First-principles data

| Crystal | Symmetry | Functional | Electrical resistivity at 300 K [μΩ cm] | expt. |
|---|---|---|---|---|
| intermetallic PtAl5 | I4/mcm, tetragonal | PBEsol | 15.1 | - |
| ScH | P4/nmm | r2SCAN | 51.7 | - |
| B20 RhSn | - | PBEsol | 47.8 | - |
| intermetallic PdBe4Zn | F-43m, cubic | PBEsol | 11.8 | - |
| lutetium osmium silicide LuOs2Si2 | I4/mmm, tetragonal | PBEsol | 17.3 | - |
| copper germanium telluride | Imm2, orthorhombic | PBEsol | 70.0 | Cu2GeTe3 (phase not stated): resistivity = 256.4 μΩ cm (298 K, conductivity, metallic compound) |
| zirconium beryllium carbide ZrBeC | P-6m2, hexagonal | r2SCAN | 9.3 | - |
| lithium nickel rhodium germanide LiNiRhGe | F-43m, cubic | PBEsol | 8.3 | - |
| intermetallic LuScIr2 | Fm-3m, cubic | r2SCAN | 3.5 | - |
| intermetallic ThPt2 | I4/mmm, tetragonal | PBEsol | 5.9 | resistivity = 8.5 μΩ cm (300 K) |
| Rh3InPbS2 | R-3m | r2SCAN | 77.1 | - |
| calcium nickel copper phosphide CaNiCuP2 | I-4m2, tetragonal | PBEsol | 12.2 | - |
| titanium cadmium indium carbide Ti4CdInC2 | P-6m2, hexagonal | PBEsol | 15.8 | - |
| copper cadmium antimonide CuCdSb | F-43m, cubic | r2SCAN | 15.5 | - |
| D023-ZrGa3 | - | PBEsol | 12.1 | - |
| NbSe | P-6m2 | PBEsol | 20.9 | - |
| intermetallic Nb2Zn3Ga3 | R-3m, rhombohedral | PBEsol | 13.7 | - |
| lanthanum monoiodide | R-3m, rhombohedral | r2SCAN | 39.0 | - |
| Sc6N2H7 | P-31m, trigonal | r2SCAN | 48.5 | - |
| intermetallic Ba4TlSn3 | Pmm2, orthorhombic | r2SCAN | 95.8 | - |
| lithium platinum hydride LiPtH | P4/mmm, tetragonal | r2SCAN | 2.6 | - |
| scandium rhodium palladium hydride ScRhPd2H2 | C2, monoclinic | r2SCAN | 18.7 | - |
| LaRhN | P42/mmc | PBEsol | 13.6 | - |
| CeRhGeN | P4/nmm, tetragonal | r2SCAN | 29.4 | - |